Simulation summary

According to LDA (VWN), trigonal RbCdYBr$_6$ (rubidium cadmium yttrium bromide) (#149) has a calculated E$_{gap}$ of 3.08 eV.
According to HSE, In4GaAs4Sb (R3m) has a calculated E$_{gap}$ of 0.28 eV.
According to HSE, Y2ZnSnN4 (Pm) has a calculated E$_{gap}$ of 1.17 eV.
At the HSE06+D3(BJ) level, monoclinic V$_4$I$_3$Br$_5$ (#8) (remark: not the ground state) shows a calculated E$_{gap}$ of 3.63 eV.
According to SCAN+rVV10, tetragonal BiLaO$_2$Se (#107) has a calculated E$_{gap}$ of 1.75 eV.
At the evGW@r2SCAN level, cubic Cs$_2$NaInH$_6$ (cesium sodium indium hydride) (#225) (pressurized to 3 GPa) shows a calculated E$_{gap}$ of 3.89 eV.
At the HSE level, hexagonal SrNi$_3$Si$_2$ (strontium nickel silicide) (#191) shows a calculated E$_{gap}$ of 0.00 eV.
At the HISS level, La3Y3InGa2Ge3 (C2) (-3% biaxial strain in the (001) plane) shows a calculated E$_{gap}$ of 0.00 eV.
According to sX-LDA, tetragonal intermetallic NiIn$_2$ (#140) has a calculated E$_{gap}$ of 0.00 eV.
According to r2SCAN-L, orthorhombic intermetallic VAl (#65) has a calculated E$_{gap}$ of 0.00 eV.
According to r2SCAN0, KRbAg2O4 (Amm2) has a calculated E$_{gap}$ of 3.57 eV.
At the PBEsol+DMFT level, cubic intermetallic Rh$_7$Co (#225) (remark: not the ground state) shows a calculated E$_{gap}$ of 0.00 eV.
At the LDA level, hexagonal intermetallic Mg$_2$IrAl$_3$ (#194) shows a calculated E$_{gap}$ of 0.00 eV.
According to LDA, trigonal Sn$_2$Ti$_3$S$_5$Se$_5$ (#156) (pressurized to 4 GPa) has a calculated E$_{gap}$ of 0.00 eV.
At the HSE level, diyttrium carbide electride shows a calculated E$_{gap}$ of 0.00 eV. Measurements on it find a band gap of 0 eV (metallic, no gap).
At the HISS level, β-Co2As2O7 (C2/m) (at 5 GPa) shows a calculated E$_{gap}$ of 5.22 eV.
According to LDA (VWN), trigonal silicon dioxide (#164) has a calculated E$_{gap}$ of 6.34 eV. As measured, SiO2 (phase not stated) has a band gap of 9.0 eV (indirect).
According to HSE, rhombohedral intermetallic Ta$_2$NbMo$_3$ (#166) has a calculated E$_{gap}$ of 0.00 eV.
According to HSE, delafossite silver gallium oxide (#166) (under uniaxial strain of -3% in the [1$\bar{1}$00] direction) has a calculated E$_{gap}$ of 2.00 eV. Experimentally, unstrained AgGaO2 (R-3m) has an optical gap of 2.38 eV (optical onset).
At the GGA-PBEsol level, YScZnAg (F-43m) shows a calculated E$_{gap}$ of 0.00 eV.
According to HSE, cubic intermetallic TiCuZnIn (#216) has a calculated E$_{gap}$ of 0.00 eV.
According to HSE, wolframite indium tantalate (#13) has a calculated E$_{gap}$ of 5.34 eV.
According to evGW0@r2SCAN, KAl2BiO6 (R3) (at 8 GPa) has a calculated E$_{gap}$ of 2.01 eV.
At the HSE level, hexagonal zinc sulphide (#186) shows a calculated E$_{gap}$ of 3.39 eV. Experimentally, ZnS (zincblende, F-43m) has a band gap of 3.54 eV (300 K, direct).
At the GGA-PBEsol level, tetragonal CaHfN$_2$ (calcium hafnium nitride) (#129) shows a calculated E$_{gap}$ of 1.67 eV.
According to HSE, monoclinic SnMg$_2$S$_3$O (#8) (+1.8% shear deformation between [001] and [010]) has a calculated E$_{gap}$ of 1.33 eV.
At the ωB97X level, Pb6CdSe7 (I4/mmm) (+1% biaxial strain in the (110) plane) (remark: doubtful: the k-mesh, or the interpolation on it, may be too coarse) shows a calculated E$_{gap}$ of 7.76 eV.
According to DD-r2SCANH, Al2GaInP4 (P-42m, #111) (+1.6% uniaxial strain along [001]) has a calculated E$_{gap}$ of 2.33 eV.
According to HSE, HfNb3Mo2N6 (P3m1) has a calculated E$_{gap}$ of 0.00 eV.
At the MN15-L level, zircon-type yttrium orthovanadate shows a calculated E$_{gap}$ of 3.76 eV. When YVO4 (I41/amd) is measured, the band gap is 3.7 eV (host lattice of activated phosphor).
According to LDA+SOC, orthorhombic MgHgSe$_2$ (magnesium mercury selenide) (#31) has a calculated E$_{gap}$ of 0.39 eV.
According to GGA-PBEsol, stannite copper cadmium germanium selenide (#121) (under uniaxial strain of +1.6% in the [100] direction) has a calculated E$_{gap}$ of 0.00 eV. Experiment gives unstrained Cu2CdGeSe4 (α, stannite type, I-42m) a band gap of 1.29 eV.